monoclinic SrPb2Br5Cl (space group Cm) was studied in PET-OMAD-S (machine-learned potential), where its formation enthalpy equals -1.5 eV atom⁻¹.

trigonal MgHgS2 (space group P3m1) (+0.75% uniaxial strain along [1-100]) was studied in DFT-PBEsol (remark: without LO-TO splitting), where its highest optical phonon frequency at Γ equals 350 cm⁻¹.

Ga2Al2B3P7 (space group Imm2) was studied in DFT-PBEsol, where its minimum optical phonon frequency ω_min at the Γ point (imaginary modes negative) equals 81.93 cm⁻¹.

In the lab, NiSi (Pnma) shows a volume of 12.09 Å³/atom (diffraction). NiSi (space group Pmmn) was studied in OFR2, where its volume per atom equals 11 Å^3/atom.

tetragonal InAl2P2Sb (space group I-4m2) (at 4 GPa) was studied in DFT (r2SCAN), where its relative volume change equals -5.008 %.

cubic CeAg2Ga (space group Fm-3m) was studied in DFT-PBEsol, where its average Fermi velocity equals 1.567 10⁵ m/s, its spin polarisation of the electronic states near the Fermi level equals 63.21 %, its largest atomic spin magnetic moment equals 0.533 Bohr magnetons, its Voigt–Reuss–Hill shear modulus equals 13.21 GPa, its Young's modulus (Voigt–Reuss–Hill average) equals 37.76 GPa and its elastic stiffness coefficient c11 equals 107.1 GPa.

Within DFT (r2SCAN), wurtzite MgSe is found to have a Tr(κL)/3 at 300 K of 25.09 W/m·K, a phonon thermal conductivity κph in the plane normal to c at 300 K of 23.98 W/m·K, a lattice thermal conductivity in the c direction at 300 K of 27.32 W/m·K and a mean phonon thermal conductivity κph at 300 K, excluding phonon-isotope scattering of 27.78 W/m·K.

Within M06-2X, tetragonal KBaSeCl (space group P4/mmm) is found to have a calculated VBM–CBM gap of 5.3 eV.

Within MACE-MPA-0 (machine-learned potential), orthorhombic MoNi (space group Pmma) is found to have a volume per atom of 13 Å^3/atom.

Within optB88-vdW, orthorhombic CsKAu2Se2 (space group Amm2) is found to have a volume per atom of 33 Å^3/atom.

triclinic CaC2N2SeS (space group P-1) was studied in DFT-PBEsol (remark: doubtful: it relaxed to a cell whose proportions differ from the given one's by over 8%), where its volume per atom equals 18 Å^3/atom.

Within AM05, KMgP (space group P4/nmm) is found to have a volume per atom of 25 Å^3/atom.

ScInN2 (space group P-4m2) was studied in SevenNet-l3i5 (machine-learned potential), where its B0 equals 127 GPa.

orthorhombic Zr2Zn3Ga (space group Pmm2) was studied in MACE-MPA-0 (machine-learned potential), where its Voigt–Reuss–Hill shear modulus equals 69.83 GPa, its Young's modulus (Voigt–Reuss–Hill average) equals 169.0 GPa, its ν (Hill average) equals 0.210, its polycrystalline longitudinal elastic wave velocity vl equals 5.166 km s⁻¹, its speed of sound (shear waves, polycrystal) equals 3.130 km s⁻¹ and its Debye characteristic temperature from elastic data equals 397.4 K.

Experimentally, unstrained BeSe (zincblende, F-43m) has a smallest direct gap of 5.5 eV (direct gap at zone centre). zinc-blende BeSe (space group F-43m) (+2.4% biaxial strain in the (111) plane, other dimensions held) was studied in GW (G0W0@HSE06), where its calculated minimum direct band gap equals 5.616 eV.

In the lab, unstrained LaNi2P2 (I4/mmm) shows a resistivity of 152 μΩ cm (polycrystal, 300 K, four-probe ac). Within DFT (r2SCAN), tetragonal LaNi2P2 (space group I4/mmm) (+2% biaxial strain in the (001) plane) is found to have a 300 K lattice-scattering resistivity in the basal plane of 50.51 micro-ohm cm, a phonon resistivity ρph parallel to c at T = 300 K of 29.63 micro-ohm cm, a λep of 0.689 and a mean free path of electrons at 300 K of 5.185 nm.